Calculated properties

compound	symmetry	case	theory	cell volume per atom [Å³/atom]	lab value
Ti$_{3}$YN$_{5}$	No. 63	-	DFT (r2SCAN)	11	-
AuAgCF$_{6}$	No. 4	-	r2SCAN+rVV10	14	-
FeMn	No. 123	-	DFT (r2SCAN)	13	-
SrZrO3	C2221	-	DFT (r2SCAN)	15	SrZrO3 (Pnma): volume 13.79 Å³/atom (diffraction)
Hf$_{4}$S$_{5}$	No. 8	-	r2SCAN+rVV10	18	-
Au2SnMoS6	P1	-	r2SCAN+rVV10	22	-
copper chromium disulfide	No. 160	-	DFT (r2SCAN)	16	volume 16.20 Å³/atom (4 K, diffraction)
Pt$_{3}$P$_{2}$	No. 8	ISPIN = 1	DFT (r2SCAN)	17	-